Crystal  Symmetry  Case  experiment  Method  Remark  E_form [eV per atom]
CHfSiTi  #160  -  -  SevenNet-l3i5 (machine-learned potential)  -  -0.8
Ca2F6Zn  #71  -  -  GGA-PBEsol  -  -3.3
HfMn6P3Si  #187  -  -  GGA-PBE  -  -0.6
BiClNb  #156  -  -  PBE+D3(BJ)  -  -0.5
CoPd3Si4  Pm  -  -  PET-OMat-S (machine-learned potential)  -  -0.5
Mg5Se2Te3  Cm  -  -  GGA-PBE  -  -1.0
rhombohedral KNbO3  -  started as R3c  KNbO3 (orthorhombic perovskite, Amm2): formation enthalpy = -1336 kJ/mol (powder, 298 K, oxide melt solution calorimetry with thermochemical cycle)  r2SCAN+D3(BJ)-ATM  -  -2.8
Al3LuO9Sc2  #65  -  -  MACE-MPA-0 (machine-learned potential)  -  -3.1
laurite (RuS2)  -  -  formation enthalpy = -47 kcal/mol (298 K)  PBE+SOC  doubtful: it includes the strain energy of another functional's geometry  -0.5
MoSe8TaW2  #187  -  -  rSCAN  doubtful: it includes the strain energy of another functional's geometry  -0.7
InAlB2N4  R3m  -  -  DFT-LDA  doubtful: it includes the strain energy of another functional's geometry  -0.9
AsCeIr  #194  -  -  GGA-PBEsol  -  -1.0